First-principles data

Compound & Space group & experimental value & Functional & Remark & Result \\
\hline
orthorhombic Si2CSn & Ama2, #40 & - & PET-OMAD-S (machine-learned potential) & - & Voigt–Reuss–Hill shear modulus 29.82 GPa; VRH Young's modulus 81.04 GPa; highest Γ-point phonon frequency of the simulation cell 679.3 1/cm; Poisson's ratio ν_H in the Hill approximation 0.359; polycrystalline P-wave velocity 5.490 km/s; transverse elastic wave velocity in the polycrystal 2.575 km/s \\
tetragonal nickel platinum silicide (NiPtSi4) & P4/mmm, #123 & - & MACE-MPA-0 (machine-learned potential) & - & Voigt–Reuss–Hill shear modulus 26.13 GPa; VRH Young's modulus 73.93 GPa; mixing energy relative to NiSi2 and PtSi2 in the Fm-3m structure 14.79 meV per atom; Poisson's ratio ν_H in the Hill approximation 0.414; polycrystalline P-wave velocity 5.144 km/s; transverse elastic wave velocity in the polycrystal 1.965 km/s \\
monoclinic Ba2Ca2Sn2AsP3 & Cm, #8 & - & MACE-MPA-0 (machine-learned potential) & - & Voigt–Reuss–Hill shear modulus 17.95 GPa; VRH Young's modulus 46.64 GPa; highest Γ-point phonon frequency of the simulation cell 242.4 1/cm; mixing energy relative to BaCaSnAs2 and BaCaSnP2 in the Cmc21 structure 7.857 meV per atom; Poisson's ratio ν_H in the Hill approximation 0.299; polycrystalline P-wave velocity 3.809 km/s \\
In3GaTe4 & R-3m & - & PET-MAD-S 1.6 (machine-learned potential) & - & Voigt–Reuss–Hill shear modulus 18.01 GPa; VRH Young's modulus 46.82 GPa; C11 61.73 GPa; C12 24.65 GPa; C13 29.76 GPa; C33 59.44 GPa \\
cubic MgLaZnIn intermetallic & F-43m, #216 & - & PBEsol & - & Voigt–Reuss–Hill shear modulus 26.47 GPa; VRH Young's modulus 68.51 GPa; C11 88.84 GPa; C12 38.80 GPa; C44 27.48 GPa; Poisson's ratio ν_H in the Hill approximation 0.294 \\
Ti2Cu3Al & P63/mmc & - & MACE-MPA-0 (machine-learned potential) & - & Voigt–Reuss–Hill shear modulus 58.84 GPa; VRH Young's modulus 153.7 GPa; C11 229.3 GPa; C12 90.74 GPa; C13 86.63 GPa; C33 203.2 GPa \\
monoclinic MgCdSSe & Pm, #6 & - & SevenNet-l3i5 (machine-learned potential) & - & Voigt–Reuss–Hill shear modulus 16.14 GPa; VRH Young's modulus 43.49 GPa; Poisson's ratio ν_H in the Hill approximation 0.347; polycrystalline P-wave velocity 4.212 km/s; transverse elastic wave velocity in the polycrystal 2.038 km/s; elastic Debye temperature θ_D 228.8 K \\
cubic sodium silver zirconium selenide (NaAg3ZrSe4) & P-43m, #215 & - & MACE-MPA-0 (machine-learned potential) & - & Voigt–Reuss–Hill shear modulus 9.25 GPa; VRH Young's modulus 25.17 GPa; C11 48.15 GPa; C12 20.78 GPa; C44 7.09 GPa; Poisson's ratio ν_H in the Hill approximation 0.360 \\
tetragonal CaAu4Al8 intermetallic & I4/mmm, #139 & - & MACE-MPA-0 (machine-learned potential) & - & Voigt–Reuss–Hill shear modulus 31.15 GPa; VRH Young's modulus 84.53 GPa; C11 168.0 GPa; C12 72.55 GPa; C13 74.00 GPa; C33 120.7 GPa \\
NbRh5 & Cmmm & - & PET-OMAD-S (machine-learned potential) & - & Voigt–Reuss–Hill shear modulus 150.7 GPa; VRH Young's modulus 380.6 GPa; Poisson's ratio ν_H in the Hill approximation 0.263; polycrystalline P-wave velocity 6.245 km/s; transverse elastic wave velocity in the polycrystal 3.542 km/s; elastic Debye temperature θ_D 486.5 K \\
monoclinic ordered MgTe0.5S0.5 & Cm, #8 & - & LDA & - & Voigt–Reuss–Hill shear modulus 12.23 GPa; VRH Young's modulus 33.29 GPa; Poisson's ratio ν_H in the Hill approximation 0.361; polycrystalline P-wave velocity 4.198 km/s; transverse elastic wave velocity in the polycrystal 1.955 km/s; elastic Debye temperature θ_D 218.4 K \\
monoclinic Fe2Ni3 intermetallic & C2/m, #12 & - & MEAM (force field) & - & Voigt–Reuss–Hill shear modulus 75.91 GPa; VRH Young's modulus 199.2 GPa; Poisson's ratio ν_H in the Hill approximation 0.312; polycrystalline P-wave velocity 5.758 km/s; transverse elastic wave velocity in the polycrystal 3.011 km/s; elastic Debye temperature θ_D 445.4 K \\
orthorhombic titanium vanadium tantalum germanide (Ti2VTa3Ge3) & Amm2, #38 & - & MACE-MPA-0 (machine-learned potential) & - & Voigt–Reuss–Hill shear modulus 94.12 GPa; VRH Young's modulus 242.5 GPa; highest Γ-point phonon frequency of the simulation cell 316.9 1/cm; mixing energy relative to TiTaGe and VTaGe in the P-62m structure 1.940 meV per atom; Poisson's ratio ν_H in the Hill approximation 0.288; polycrystalline P-wave velocity 5.473 km/s \\
rhombohedral strontium telluride (Sr4Te3) & R-3m, #166 & - & PBEsol & - & Voigt–Reuss–Hill shear modulus 14.45 GPa; VRH Young's modulus 36.86 GPa; C11 45.49 GPa; C12 17.83 GPa; C13 17.69 GPa; C33 48.49 GPa \\
triclinic BiI2Br & P1, #1 & - & PET-OMAD-S+D3(BJ) (machine-learned potential) & - & Voigt–Reuss–Hill shear modulus 7.60 GPa; VRH Young's modulus 19.62 GPa; highest Γ-point phonon frequency of the simulation cell 151.5 1/cm; mixing energy relative to BiBr3 and BiI3 in the R-3 structure 2.783 meV per atom; Poisson's ratio ν_H in the Hill approximation 0.291 \\
monoclinic niobium oxide (Nb2O5) & C2/m, #12 & Nb2O5 (P2/m): shear modulus 58.5 GPa (polycrystal, 295 K, sonic resonance), Young's modulus 154.5 GPa (polycrystal, 295 K, sonic resonance), Poisson's ratio 0.32 (polycrystal, 295 K, sonic resonance) & r2SCAN & - & Voigt–Reuss–Hill shear modulus 24.84 GPa; VRH Young's modulus 65.90 GPa; Poisson's ratio ν_H in the Hill approximation 0.326; polycrystalline P-wave velocity 5.130 km/s; transverse elastic wave velocity in the polycrystal 2.605 km/s; elastic Debye temperature θ_D 336.6 K \\
tetragonal Sr3Sc2O5Te & P4/mmm, #123 & - & MACE-MPA-0 (machine-learned potential) & - & Voigt–Reuss–Hill shear modulus 45.09 GPa; VRH Young's modulus 114.6 GPa; C11 157.6 GPa; C12 88.70 GPa; C13 42.64 GPa; C33 113.7 GPa \\
orthorhombic manganese nickel sulfide (MnNiS4) & Imma, #74 & - & PET-OMat-S (machine-learned potential) & not the ground state & Voigt–Reuss–Hill shear modulus 20.02 GPa; VRH Young's modulus 51.78 GPa; Poisson's ratio ν_H in the Hill approximation 0.293 \\
orthorhombic sodium cadmium chloride (Na2CdCl4) & Cmmm, #65 & - & PET-OMAD-S (machine-learned potential) & - & Voigt–Reuss–Hill shear modulus 11.03 GPa; VRH Young's modulus 27.40 GPa; Poisson's ratio ν_H in the Hill approximation 0.242; polycrystalline P-wave velocity 3.373 km/s; transverse elastic wave velocity in the polycrystal 1.968 km/s; elastic Debye temperature θ_D 222.2 K \\
monoclinic GeSi13 & Cm, #8 & - & GFN1-xTB (tight binding) & - & Voigt–Reuss–Hill shear modulus 45.87 GPa; VRH Young's modulus 116.3 GPa; Poisson's ratio ν_H in the Hill approximation 0.268; empirically estimated Vickers hardness 6.926 GPa \\
orthorhombic potassium sodium palladium sulfide (KNaPdS2) & Cmc21, #36 & - & PET-OMat-S (machine-learned potential) & - & Voigt–Reuss–Hill shear modulus 17.07 GPa; VRH Young's modulus 43.94 GPa; Poisson's ratio ν_H in the Hill approximation 0.287; polycrystalline P-wave velocity 4.122 km/s; transverse elastic wave velocity in the polycrystal 2.252 km/s; elastic Debye temperature θ_D 263.1 K \\
cubic La3CSb & Pm-3m, #221 & - & MACE-MPA-0 (machine-learned potential) & - & Voigt–Reuss–Hill shear modulus 24.57 GPa; VRH Young's modulus 64.38 GPa; C11 90.83 GPa; C12 39.39 GPa; C44 23.83 GPa; Poisson's ratio ν_H in the Hill approximation 0.310 \\
Zr5ScFe4Cu2 & I4/mmm & - & SevenNet-0 (machine-learned potential) & - & Voigt–Reuss–Hill shear modulus 10.64 GPa; VRH Young's modulus 31.12 GPa; highest Γ-point phonon frequency of the simulation cell 234.0 1/cm; mixing energy relative to Sc3Fe2Cu and Zr3Fe2Cu in the P4/mmm structure -10.76 meV per atom; Poisson's ratio ν_H in the Hill approximation 0.462 \\
rhombohedral cadmium bismuth oxide (CdBiO3) & R3, #146 & - & SevenNet-l3i5 (machine-learned potential) & - & Voigt–Reuss–Hill shear modulus 30.42 GPa; VRH Young's modulus 82.39 GPa; C11 166.7 GPa; C12 99.12 GPa; C13 63.41 GPa; C33 105.2 GPa \\